Simulation summary

compound; symmetry; functional; remark; net spin moment [μB per atom]; measured
Ba3SrO8; C2/m; r2SCAN+rVV10; -; 0.00; -
NbTi8Si15O47N; P1; r²SCAN; -; 0.00; -
Ir3Y5; P4/ncc; r²SCAN; -; 0.00; -
Zr8CoNi3Pd4Sn8; I-4m2; r²SCAN; the magnetic order is undecided; 0.03; -
RuRhIn2Ni4O12; R3; r²SCAN; -; 0.15; -
Fe3Co2Si5; P212121; r²SCAN; -; 0.33; Co0.4Fe0.6Si (alloy, P213): saturation moment per atom 0.105 μB
NbMgO3; R3c; r²SCAN; -; 0.20; -
NbCuK2O3Te; P4/nmm; r²SCAN; -; 0.00; -
NiTi2Zr3Sb3; P63/mcm; r²SCAN; -; 0.00; -
Cs6As2Se7; P21/m; HSE06+D3; -; 0.00; -
Sr3PbSe4; I-43m; r2SCAN+rVV10; -; 0.00; -
CoCd2TeO6; P21/c; r²SCAN; -; 0.00; -
Cu16BiCa7O32; P-4; r2SCAN+U; -; 0.00; -
Sc5Ni2Sn; I4/mcm; r²SCAN; the magnetic order is undecided; 0.04; -
Mo2TlO5; C2/m; r²SCAN; -; 0.00; -
FeBeSi; I4mm; r²SCAN; -; 0.00; -
Mg3Si4O10(O2); P-1; r2SCAN+rVV10; -; 0.00; -
Hf16Y13N30; P-3m1; r²SCAN; -; 0.00; -
chalcopyrite SnMgAs2; I-42d; r²SCAN; -; 0.00; -
MnCo4Ge6; I-42m; r²SCAN; the magnetic order is undecided; 0.45; -
Ba7SrTi8O24; I4mm; r2SCAN+rVV10; -; 0.00; -
Ga2Be4Th5Ge2Si3; P-6m2; r²SCAN; -; 0.00; -
AlSi6C7H; P-3m1; r2SCAN+rVV10; -; 0.00; -
ScSr2AsO6; Fm-3m; r²SCAN; -; 0.00; -
CsTh6Ga2Al5Ge2Si9; P-6m2; r²SCAN; -; 0.00; -
Ti3Si21N32; P-6; HSE; -; 0.00; -
Sr7Pt8GaOF47; P1; r2SCAN0; -; 0.00; -
antiperovskite Mg3AsN; Pm-3m; r2SCANh; -; 0.00; -
Ge24PN31; R3m; r2SCANh; -; 0.00; -
YOBr; P4/nmm; PBE0; -; 0.00; -
Ta(SeO3)F3; R-3; r2SCAN+rVV10; -; 0.00; -
CsTh2Te3; P-3m1; r²SCAN; -; 0.00; -